{"formula": "stannite-type GaZn2CuS4", "case": "-1% uniaxial strain along [001]", "xc": "r2SCAN", "lowest optical phonon at the zone centre (negative if imaginary) [cm⁻¹]": 86.98, "mean electronic relative permittivity": 6.289, "long-wavelength refractive index (mean over directions)": 2.508}
{"formula": "TiZrHf2O8", "sg": "C222", "case": "+1% biaxial strain in the (001) plane", "xc": "PBEsol", "remark": "without LO-TO splitting", "highest zone-center phonon frequency [cm-1]": 817}
{"formula": "Zn2EuNa", "sg": "P4/mmm", "xc": "SevenNet-l3i5 (machine-learned potential)", "remark": "not the ground state", "bulk modulus [GPa]": 20}
{"formula": "TiC (titanium carbide)", "sg": "P3m1", "xc": "PBE", "volume [Å³/atom]": 11.4, "observed": "TiC (Fm-3m): volume 10.13 Å³/atom (diffraction)"}